At the r2SCAN+rVV10 level, BaCaP2O6 (P312) shows an average volume per atom of 15.6 Å^3/atom.
According to PBE, Sr2CrSbO6 (Fm-3m) has an average volume per atom of 12.6 Å^3/atom.
At the r2SCAN level, Ra2TiTcO6 (Amm2) shows an average volume per atom of 13.7 Å^3/atom.
At the r2SCAN level, CaNiSi3 (I4mm) shows an average volume per atom of 15.9 Å^3/atom.
According to PBE, Sr3Si2O7 (I4/mmm) has an average volume per atom of 11.4 Å^3/atom.
According to r2SCAN, Gd6PdGa3 (Amm2) has an average volume per atom of 25.7 Å^3/atom.
According to r2SCAN+rVV10, BaHgOSe (P63mc) has an average volume per atom of 25.2 Å^3/atom.
At the PBE level, SrMg2FeH8 (P-3m1) shows an average volume per atom of 9.6 Å^3/atom.
According to PBE, SrWO4 (Cmcm) has an average volume per atom of 17.4 Å^3/atom.
According to r2SCAN, Li5Cr2H13 (P1) has an average volume per atom of 8.5 Å^3/atom.
According to r2SCAN, Lu2TaNbO8 (P2) has an average volume per atom of 11.8 Å^3/atom.
According to r2SCAN, KFe2Ni2As4 (Pmma) has an average volume per atom of 22.9 Å^3/atom.
According to r2SCAN, SrAg4Sb2 (R-3m) has an average volume per atom of 23.5 Å^3/atom. Experimentally, it has a volume of 23.19 Å³/atom (295 K, diffraction).
At the r2SCAN level, LiScS2 (P4/mmm) shows an average volume per atom of 17.4 Å^3/atom.
According to HSE06, LiBO2 (Pna2_1) has an average volume per atom of 7.1 Å^3/atom. In the lab, LiBO2 (P21/c) shows a volume of 9.26 Å³/atom (diffraction).
At the r2SCAN+rVV10 level, Pd2GaBr7 (C2/m) shows an average volume per atom of 30.3 Å^3/atom.
At the r2SCAN+rVV10 level, LuAl3Se6 (C2/m) shows an average volume per atom of 25.4 Å^3/atom.
According to r2SCAN+rVV10, GeF2 (P2_1/c) has an average volume per atom of 17.2 Å^3/atom. Experiment gives GeF2 (P212121) a volume of 16.73 Å³/atom (diffraction).
According to r2SCAN+rVV10, SrCdSe2 (Pnma) (NSP calculation) has an average volume per atom of 27.2 Å^3/atom.
At the r2SCAN+rVV10 level, RbBi2F7 (C2/m) shows an average volume per atom of 16.7 Å^3/atom.
According to r2SCAN, LiMoO2 (P2_1/m) has an average volume per atom of 9.2 Å^3/atom.
At the r2SCAN+U level, TiICl2 (P-1) shows an average volume per atom of 31.5 Å^3/atom.
According to r2SCAN, Ti2BeP (Pmn2_1) has an average volume per atom of 13.1 Å^3/atom.
At the r2SCAN level, Co2TaAl (Fm-3m) shows an average volume per atom of 13.0 Å^3/atom.